Computed values

[PBE] FeNiPdPt (#47): enthalpy of formation = -0.1 eV per atom
[PBEsol] (001) Ge3Y surface (#63), film thickness 9.7 Å (remark: doubtful): density of states N(E) averaged over approximately EF ± 0.2 eV = 0.513 states/eV per atom
[PET-OMat-S (machine-learned potential)] TiHfCN (P4/mmm) (remark: without LO-TO splitting): top zone-centre optical mode = 610 cm^-1
[PET-OMAD-S (machine-learned potential)] Ga2PAs (P3m1): average volume per atom = 21 Å3/atom
[PBE] AlRu3Sc4 (#229): density of states N(E) averaged over approximately EF ± 0.4 eV = 0.656 states/eV per atom, G_Hill = 56.77 GPa, isotropic Young's modulus in the Voigt–Reuss–Hill (VRH) scheme = 148.2 GPa, enthalpy of mixing ΔH_mix from the Pm-3m end members ScRu and ScAl = -20.45 meV/atom, ν_VRH = 0.305, aggregate compressional wave velocity VP = 5.731 km s⁻¹
[SevenNet-l3i5 (machine-learned potential)] MnP-type GeNi: average volume per atom = 14 Å3/atom [expt.: volume 13.40 Å³/atom (diffraction)]
[LDA] alpha-Sn (#227): density of states N(E) averaged over approximately EF ± 0.4 eV = 0.053 states/eV per atom
[LDA] SnTe4Ti (#156): density of states N(E) averaged over approximately EF ± 0.4 eV = 0.614 states/eV per atom